DFT results

When cubic AsAl3N4 [P-43m, No. 215] is calculated with MACE-MPA-0 (machine-learned potential), the volume per atom is 12 Å3/atom. When monoclinic WMoO4 [Cm, No. 8] (at 3 GPa) is calculated with LDA, the harmonic mean of the directional hole effective masses is 0.385 m₀. We ran PBEsol on TmAs [Fm-3m] (on the lattice of TmSb) (remark: doubtful: the cells may be in different spin or electronic states, so their differences needn't come from the stated change) and found that its magnetization M is 0.8 Bohr magnetons per atom. When rhombohedral Ge4S7Se [R3m, No. 160] is calculated with MACE-MPA-0 (machine-learned potential), the volume per atom is 20 Å3/atom. We ran PBEsol on tetragonal In2MnTiTe4 [I-42m, No. 121] and found that its largest single-site spin moment (m_max) is 3.958 μ_B. Experiment gives YTaO4 (P2/c) a volume of 12.22 Å³/atom (diffraction). When tetragonal YTaO4 (yttrium tantalate) [P-4m2, No. 115] is calculated with PBEsol, the volume per atom is 11 Å3/atom. We ran revTPSS on orthorhombic CoNiCu2 [Imm2, No. 44] (remark: doubtful: it includes the strain energy of another functional's geometry) and found that its formation enthalpy is 0.1 eV/atom. We ran r2SCAN on tetragonal AlBa2NbO6 [P4/mmm, No. 123] and found that its formation enthalpy is -3.2 eV/atom. In the lab, TiAg (P4/nmm) at ambient pressure shows a = 2.903 Å. When B11 TiAg (at 6 GPa) is calculated with PBEsol, the cell parameter a is 2.828 angstrom, the length of lattice vector c is 7.929 angstrom, the density ρ is 8.155 g/cc, the average nearest-neighbor distance ⟨d_NN⟩ is 2.781 angstrom, the minimum distance from Ti to its nearest neighbors is 2.734 angstrom and the maximum first-shell Ti–neighbour separation r_max is 2.849 angstrom. We ran r2SCAN on Sr2HfRuO6 [P4/mbm] (-2% biaxial strain in the (001) plane) and found that its (001) out-of-plane strain is 1.195 %. In the lab, ZnSe (F-43m) shows a volume of 22.55 Å³/atom (diffraction). When hexagonal ZnSe (zinc(II) selenide) [P6222, No. 180] is calculated with PBE+D3(BJ), the volume per atom is 20 Å3/atom. We ran r2SCAN on Ta2VNb3C6 [C2/m] (+0.75% biaxial strain in the (100) plane) and found that its calculated band gap is 0.0 eV. We ran r2SCAN on MgZn2S3 [Cc] and found that its density ρ is 3.387 g/cc, its average nearest-neighbor distance ⟨d_NN⟩ is 2.350 angstrom, its cell parameter a is 6.704 angstrom, its length of lattice vector b is 11.63 angstrom, its length of lattice vector c is 6.695 angstrom and its ∠(a, c) of the conventional cell is 109.3 deg. When TaNb2C3 [I4/mmm] is calculated with PET-MAD-S 1.6 (machine-learned potential), the formation enthalpy is -0.7 eV/atom. When trigonal Mo2S3Se [P3m1, No. 156] is calculated with PBE+D3(BJ), the formation enthalpy is -0.9 eV/atom. We ran PBE0@PBE on hexagonal Y2InGaO6 [P-6m2, No. 187] (+2.4% shear deformation between [11-20] and [0001]) and found that its calculated band gap is 4.4 eV.